[PET-OMat-S (machine-learned potential)] Hf3 Pt1 Sb2 Zr3 [P6̄2m], biaxially strained by +1% in the (112̄0) plane: volume per atom = 22 A^3/atom
[PBEsol0] As4 In7 Sb3 [R3]: volume per atom = 30 A^3/atom
[PBEsol] Co1 Nb3 Ni2 Si3 [P3m1], biaxially strained by -0.5% in the (0001) plane: volume per atom = 15 A^3/atom
[r2SCAN] Ag3 Ni3 Sn2 [P4mm], biaxially strained by -1.2% in the (001) plane: volume per atom = 16 A^3/atom
[SevenNet-0 (machine-learned potential)] Cu1 F6 Li1 Na1 [P3̄1c]: volume per atom = 12 A^3/atom
[r2SCAN+rVV10] A15 Cr₃Ir, biaxially strained by +3% in the (001) plane: volume per atom = 13 A^3/atom [measured: unstrained Cr3Ir (Pm-3n): volume = 12.71 Å³/atom (diffraction)]
[LDA] Al1 Cu1 F4 [P4̄3m], pressurized to 6 GPa: volume per atom = 12 A^3/atom
[PBEsol] NpS [Fm-3m], +0.8% biaxial strain in the (001) plane: volume per atom = 20 A^3/atom
[PBEsol] Al5 As5 In1 Sb1 [Cm], -0.8% uniaxial deformation along [010]: volume per atom = 25 A^3/atom
[rev-vdW-DF2] Bi1 Br2 I1 [C2/m]: volume per atom = 38 A^3/atom
[LAK] antiperovskite Lu₃AlC: volume per atom = 21 A^3/atom
[r2SCAN] Fe5 Mn2 Ti1 [I4/mmm] (remark: doubtful): volume per atom = 13 A^3/atom
[r2SCAN+D3(BJ)] O1 Tl2 [R3̄m]: volume per atom = 23 A^3/atom [measured: volume = 22.51 Å³/atom (diffraction)]
[r2SCAN+D3(BJ)-ATM] C₈H₄N₂Se₂ [P2₁/c], pressurized to 0.5 GPa: volume per atom = 12 A^3/atom
[r2SCAN] Ag1 Ga1 Mg2 Se1 Te3 [Cm], ordered Cm structure with 50% unlike-atom pairs: volume per atom = 30 A^3/atom
[rVV10] C₆H₆S₆ [P2₁/c], +0.8% uniaxial deformation along [010]: volume per atom = 13 A^3/atom [measured: unstrained C6H6S6 (P21/c): volume = 14.51 Å³/atom (293 K, diffraction)]